Within r2SCAN+D3(BJ), K$_{2}$YBiS$_{4}$ [P2/m, monoclinic] is found to have an E$_{form}$ of -1.7 eV per atom.
Within PET-OMAD-S (machine-learned potential), Heusler TaRu$_{2}$Al is found to have an incompressibility of 237 GPa.
Within HSE, MgCd$_{2}$Zn$_{3}$Se$_{6}$ [P3m1, trigonal] is found to have an average volume per atom of 26 Å3/atom.
gallium(III) oxide [Ia$\bar{3}$, cubic] (at 4.5 GPa) was studied in GGA-PBEsol (remark: without LO-TO splitting), where its highest optical phonon frequency at Γ equals 715 cm-1. As measured, Ga2O3 (C2/m) has a highest zone-centre phonon of 767 cm⁻¹ (at room temperature, by Raman scattering, on a single crystal).